Calculated properties

With DFT-HSE06, we obtain for CoMg4 (space group Ibam) a net magnetization of 0.28 μ_B/atom.
Calculations on okayamalite (Ca2B2SiO7) (-2% [100] uniaxial strain) with DFT-PBEsol yield an effective mass of electrons of 0.57 m_0.
Calculations on Pd2Zr3Si3 (space group Cmcm) with MS0 yield an average DOS within approximately ±0.4 eV of the Fermi level of 0.402 states/eV per atom.
With DFT-PBEsol, we obtain for Ba2GeO4 (barium orthogermanate) (space group P2_1/c) (remark: doubtful) a harmonic mean of the directional hole effective masses of 2.317 m_0.
With DFT-r2SCAN, we obtain for BiY3O7 (space group Cmcm) a calculated bandgap of 1.84 eV.
With DFT (LDA), we obtain for ScHSSe (space group Cmc2_1) (+3% (010) biaxial strain) (remark: doubtful) a harmonic mean of the directional hole effective masses of 0.648 m_0.
With DFT-HSE06, we obtain for NaScRuH6 (space group F-43m) (remark: doubtful: it includes the strain energy of another functional's geometry) an enthalpy of formation of -0.53 eV per atom.
Calculations on In4N2PAs (space group Aem2) with DFT-HSE06 yield a calculated bandgap of 0.00 eV.
Calculations on Co2Ti2SiGe (space group Pm) (ordered Pm structure with 42% unlike-atom pairs) with PET-OMat-S (machine-learned potential) yield an energy per atom referenced to the Pmc21-ordered phase with 25% unlike pairs of -0.157 meV atom⁻¹.
Calculations on Ga3B2As5 (space group Imm2) with DFT-r2SCAN yield a calculated bandgap of 0.85 eV.
With GFN1-xTB (tight binding), we obtain for corundum-type titanium sesquioxide (-1.5% [1-100] uniaxial strain) a calculated bandgap of 0.00 eV. In the lab, unstrained Ti2O3 (corundum, R-3c) shows a band gap of 0.2 eV (optical conductivity).
With DFT-HSE06, we obtain for PtF4 (platinum tetrafluoride) (space group I4_1md) (+1.5% [110] uniaxial strain) a calculated bandgap of 3.38 eV.
With DFT-PBEsol, we obtain for Al5N4As (space group R-3m) a bulk modulus B of 164 GPa.
With PET-OMat-S (machine-learned potential), we obtain for La2RhPdB2N2 (space group C222) a Voigt–Reuss–Hill shear modulus of 62.84 GPa, a VRH-averaged elastic modulus E of 165.1 GPa, an ω_max(Γ) of the simulation cell of 1008 1/cm, a ΔE relative to the P-4m2 configuration of -5.426 meV atom⁻¹, a νH of 0.314 and an isotropic aggregate VP of 5.461 km s⁻¹.
With r²SCAN+rVV10, we obtain for HfPd5 (space group Cmmm) an average DOS within approximately ±0.2 eV of the Fermi level of 0.358 states/eV per atom.
With r²SCAN+D3(BJ), we obtain for CS2 (carbon disulphide) (space group P4_2/mnm) (+1.5% (001) biaxial strain) (remark: doubtful) an effective mass of electrons of 1.47 m_0.
With DFT-PBEsol, we obtain for Tl2SnCl6 (thallium hexachlorostannate) (space group Fm-3m) (-0.75% (001) biaxial strain) (remark: without LO-TO splitting) a highest Γ-point phonon frequency of 307 1/cm.
With MACE-MPA-0 (machine-learned potential), we obtain for Pd2Pt3Fe2 (space group C2/m) an enthalpy of formation of -0.12 eV per atom.
With MS1, we obtain for Al5Ni2IrCo2 (space group Amm2) an average DOS within approximately ±0.2 eV of the Fermi level of 0.468 states/eV per atom.
With DFT-HSE06, we obtain for HMnOBr (space group Pmc2_1) (cell parameters taken from HMnOCl) a net magnetization of 0.00 μ_B/atom.
Calculations on CsGdTe2 (space group P63/mmc) with DFT-HSE06 yield a harmonic mean of the directional hole effective masses of 0.394 m_0 and a max. atomic spin moment ms of 6.885 Bohr magnetons.
With rVV10, we obtain for C18H24N2O4 (space group P-1) (external pressure of 1 GPa) (remark: doubtful: the cell isn't fully relaxed) a cell volume per atom of 8.0 Å3/atom. Measurements on C18H24N2O4 (P-1) at ambient pressure find a volume of 9.02 Å³/atom (93 K, diffraction).
With DFT-HSE06, we obtain for CrAs (space group I41md) (on the lattice of VAs) (remark: doubtful: the run may have ended in a false, metastable or unconverged electronic or spin state) a max. atomic spin moment ms of 2.138 Bohr magnetons. Experiment gives unstrained CrAs (orthorhombic MnP-type, Pnma) an ordered moment of 1.7 μB (powder, for Cr, neutron diffraction).
Calculations on 2H-cuprous chromite (+0.75% (0001) biaxial strain) with DFT-PBEsol yield a max. atomic spin moment ms of 2.825 Bohr magnetons, a MAE (positive for easy axis) of 0.012 meV atom⁻¹, a magnetocrystalline anisotropy energy per unit volume (positive values favor an easy axis) of 0.177 MJ/m³, a mL (most magnetic element) of -0.030 Bohr magnetons, an energy relative to the unstrained structure of 0.778 meV atom⁻¹ and a half-trace of the in-plane stress tensor (compression negative) of 1.862 GPa. Experiment gives unstrained CuCrO2 (R-3m) an ordered moment of 2.8 μB (single crystal, for Cr, 5 K, neutron diffraction).
Calculations on GaNiMgO4 (space group Imma) with DFT-PBEsol yield a net magnetization of 0.14 μ_B/atom.
With MACE-MPA-0 (machine-learned potential), we obtain for Lu6As2Sb3Bi (space group C2/m) a lowest optical phonon frequency at Γ (imaginary shown as negative) of 39.99 1/cm.
With r²SCAN+D3(BJ), we obtain for C4H7I2NS2 (space group Cc) (at 10 GPa) a lattice constant a of 14.49 Å, a cell length b of 5.509 Å, a c lattice constant of 11.19 Å, a mass per unit volume of 3.708 g/cm3, a mean nearest-neighbour (NN) spacing of 1.374 Å and a min. I–1NN distance of 2.564 Å. When C4H7I2NS2 (Cc) is measured, a = 16.121, b = 5.95, c = 13.105 Å (293 K, X-ray diffraction, on the paper's own axes).
Calculations on Ni3Co (space group P4/nmm) with PET-OMat-S (machine-learned potential) yield an enthalpy of formation of 0.00 eV per atom.
With DFT-HSE06, we obtain for Ti3Si5C8 (space group P3m1) an enthalpy of formation of -0.20 eV per atom.
Calculations on MoTiSiC3 (space group P3m1) with DFT (LDA) (remark: doubtful: it includes the strain energy of another functional's geometry) yield an enthalpy of formation of 0.11 eV per atom.
With DFT-HSE06, we obtain for Ag3AlS4 (space group Pc) (remark: doubtful: it includes the strain energy of another functional's geometry) an enthalpy of formation of -0.29 eV per atom.
With SevenNet-l3i5 (machine-learned potential), we obtain for In2F3 (space group C2/m) (+0.75% (001) biaxial strain) a cell volume per atom of 19.7 Å3/atom.